Simulation summary

SrGaBO4 (Pnma) was studied in DFT (PBEsol), where its mean atomic volume equals 11.6 Å³/atom. When SrGaBO4 (Pccn) is measured, the volume is 14.18 Å³/atom (diffraction).